[GW (G0W0 from LDA)] SnHfS₄ [P3m1], under biaxial strain of -1% in the (0001) plane: theoretical direct gap Eg,dir = 2.693 eV
[PBE0@PBE] Na₆Cl₅Br [Cmmm], ε_biax = -1.5% in the (010) plane, all other strains zero: theoretical direct gap Eg,dir = 6.928 eV
[PBEsol] InBiBr₆, nanosheet, +4.8% equibiaxial in-plane strain: theoretical direct gap Eg,dir = 3.038 eV
[TPSS] AlGaInAs₃ [Imm2]: theoretical direct gap Eg,dir = 0.437 eV
[GW (G0W0 from PBEsol)] NbTaLi₂O₆ [Amm2], under biaxial strain of +3% in the (100) plane: theoretical direct gap Eg,dir = 5.827 eV
[HSE06@PBE] KCsGe₂Br₆ [Pm], -1% uniaxial strain parallel to [100]: theoretical direct gap Eg,dir = 4.019 eV
[GW (G0W0 from PBE)] SnGeO4 [Cmmm]: theoretical direct gap Eg,dir = 1.987 eV
[HSE06@PBE] Ba₂PCl [R3̄m]: theoretical direct gap Eg,dir = 1.823 eV
[HSE06@PBE] Sr₂SBr₂ [Ibam]: theoretical direct gap Eg,dir = 4.039 eV
[PBE0] Ge₂SbScTe₅ [P3m1], under biaxial strain of +2.4% in the (0001) plane: theoretical direct gap Eg,dir = 1.251 eV
[GW (G0W0 from PBE)] H₂S [P4₂nm]: theoretical direct gap Eg,dir = 6.895 eV
[LDA] SnHf₂S₆, nanosheet: theoretical direct gap Eg,dir = 1.415 eV
[LAK] SnHfSe₄ [P3̄m1], pressure: 6 GPa: theoretical direct gap Eg,dir = 1.382 eV
[PBE] Al₃As₂Sb [P3m1]: theoretical direct gap Eg,dir = 0.574 eV
[HSE06@PBE] Ge₂N₂O [Cmc2₁]: theoretical direct gap Eg,dir = 4.262 eV
[GW (G0W0 from PBEsol)] AlGa₂YN₄ [P2/m]: theoretical direct gap Eg,dir = 2.258 eV
[HSE06@PBE] Hf₂SSe₃ [P3̄m1], P3̄m1-type order, 12% pairs of dissimilar atoms: theoretical direct gap Eg,dir = 2.126 eV; vs measured: Hf2SSe3 (alloy, P-3m1): band gap = 1.35 eV (300 K, optical absorption edge)
[PBE] GaScO3 [P3m1], on the lattice of AlScO3: theoretical direct gap Eg,dir = 2.098 eV
[PBE] Zn₂Hg₃MgS₆ [P3m1]: theoretical direct gap Eg,dir = 0.355 eV
[HSE06] AlInAsSb [Pmm2]: theoretical direct gap Eg,dir = 0.665 eV
[PBE] BaAg2ZrTe4 [Cmm2], -0.5% uniaxial strain along [010]: theoretical direct gap Eg,dir = 1.529 eV
[GLLB-SC] elpasolite (AlNaK₂F₆), under biaxial strain of -0.75% in the (111) plane: theoretical direct gap Eg,dir = 12.82 eV
[r2SCAN+rVV10] PbSiP₂ [P3m1], ε_biax = +1.6% in the (0001) plane, all other strains zero: theoretical direct gap Eg,dir = 1.059 eV
[GW (G0W0 from PBE)] NaCl [Fm3̄m], using the NaBr cell parameters: theoretical direct gap Eg,dir = 7.609 eV; vs measured: unstrained NaCl (Fm-3m): band gap = 8.97 eV
[HSE06@PBE] Sn3N4 [P63/m], at 20 GPa: theoretical direct gap Eg,dir = 2.016 eV; vs measured: Sn3N4 (γ, spinel, Fd-3m) at ambient pressure: band gap = 1.6 eV (direct, approximate)
[PBEsol] MoLaNaO₅ [P4/nmm], pressure: 3 GPa: theoretical direct gap Eg,dir = 3.141 eV
[GFN1-xTB (tight binding)] MoWSe₄, nanosheet, uniaxial strain of +1.2% in the sheet plane, transverse to the shortest primitive vector: theoretical direct gap Eg,dir = 1.576 eV
[GW (G0W0 from PBE)] gamma-GaSe [R3m]: theoretical direct gap Eg,dir = 1.752 eV; vs measured: band gap = 2.0 eV
[PBEsol] PbCdO₂, nanosheet, +1% equibiaxial in-plane strain: theoretical direct gap Eg,dir = 2.890 eV
[HSE06@PBE] Sn₂ZrHfSe₈ [C2], ε_biax = -3% in the (010) plane, all other strains zero (remark: doubtful: the step to a band edge, which was taken from another method's bands, may not hold here): theoretical direct gap Eg,dir = 1.623 eV
[HSE06] hawleyite (CdS), uniaxially strained by +2% along [111], zero transverse strain: theoretical direct gap Eg,dir = 1.671 eV; vs measured: unstrained CdS (sphalerite, F-43m): band gap = 2.4 eV
[PBE+D3(BJ)] HP3-SiS₂: theoretical direct gap Eg,dir = 2.989 eV